bcc elemental potassium | r2SCAN+D3(BJ)+SOC | volume 74.0 Å^3/atom; vs measured: volume = 75.62 Å³/atom (diffraction)
ZnHgSeTe (Pmm2) | PET-MAD-S 1.6 (machine-learned potential) | enthalpy of formation -0.46 eV per atom
kagome iron monogermanide, FM | r2SCAN meta-GGA | total magnetic moment per atom 1.01 μB/atom; vs measured: FeGe (cubic B20, P213): saturation moment per atom = 0.5 μB
rock-salt columbium carbide | SevenNet-0 (machine-learned potential) (remark: without LO-TO splitting) | highest-frequency Γ mode without LO–TO splitting 383 cm^-1; vs measured: zone-centre TO phonon = 17 THz (zone-centre optical mode, TO and LO not distinguished)
SnO2 (tin(IV) oxide) (P3221) | PET-MAD-S 1.6 (machine-learned potential) | volume 16.8 Å^3/atom; vs measured: SnO2 (P42/mnm): volume = 11.91 Å³/atom (diffraction)
IPW, nanosheet, under an in-plane biaxial strain of +3% | DFT (PBE) | lowest optical phonon frequency at Γ (imaginary shown as negative) 72.36 cm^-1
CClLaN2 (P21/m), ε_biax = +4.5% in the (001) plane | DFT (PBEsol) | harmonic mean of the directional hole effective masses 2.304 mₑ | E(ε) − E(0) 33.89 meV/atom | direction-averaged in-plane stress σip (positive for tension) 7.232 GPa
perovskite barium metastannate | PET-MAD-S 1.6 (machine-learned potential) | Hill-averaged shear modulus GH 103.8 GPa | Young's modulus (Voigt–Reuss–Hill average) 254.1 GPa | single-crystal elastic constant C11 295.6 GPa | single-crystal elastic constant C12 82.30 GPa | single-crystal elastic constant C44 101.9 GPa; vs measured: shear modulus = 99.9 GPa (cubic, ceramic, 298 K, about 95% dense), Young's modulus = 244 GPa (powder, ultrasonic pulse-echo)
antiperovskite Ca3GeN | DFT (PBEsol) | N(E) within ~0.2 eV of EF 0.746 states/eV per atom
LaAgSeTe (P21/c) | DFT (PBE) | mean first-shell distance at the Se site 2.653 Å
ordered Ga0.5Al0.5N (I41/amd) | MACE-MPA-0 (machine-learned potential) | enthalpy of formation -0.62 eV per atom
wurtzite indium monoarsenide (P63mc) | GFN1-xTB (tight binding) | single-crystal elastic constant C44 11.54 GPa | isotropic Poisson ratio (VRH) 0.371 | theoretical Vickers hardness (Hv, empirical model) 2.248 GPa | longitudinal sound speed in the polycrystalline material 3.603 km s⁻¹ | S-wave velocity of the polycrystalline material 1.630 km s⁻¹ | Debye temperature from elastic constants 180.0 K; vs measured: InAs (F-43m): Poisson's ratio = 0.28 (polycrystal), Knoop hardness = 4.22 GPa, longitudinal speed of sound = 4.35 km/s, transverse speed of sound = 2.35 km/s; InAs (zinc blende, F-43m): Debye temperature = 247 K
Pt2Mo-type MoNi2 (Immm), ε_biax = -1% in the (001) plane | DFT (PBEsol) | distance from Ni to its farthest first-shell neighbor 2.607 Å | perpendicular strain ε⊥ along the (001) normal 0.797 %
C2SiTi (P3m1), P3m1 site ordering, fraction of unlike pairs = 38% | HSEsol | calculated bandgap 1.76 eV
BiNbO4 (bismuth orthoniobate) (Cmmm), at p = 4 GPa | HSE03 | calculated bandgap 2.07 eV; vs measured: BiNbO4 (phase not stated) at ambient pressure: band gap = 2.6 eV
AuCuHgI4 (P222) | MACE-MPA-0 (machine-learned potential) (remark: without LO-TO splitting) | highest-frequency Γ mode without LO–TO splitting 119 cm^-1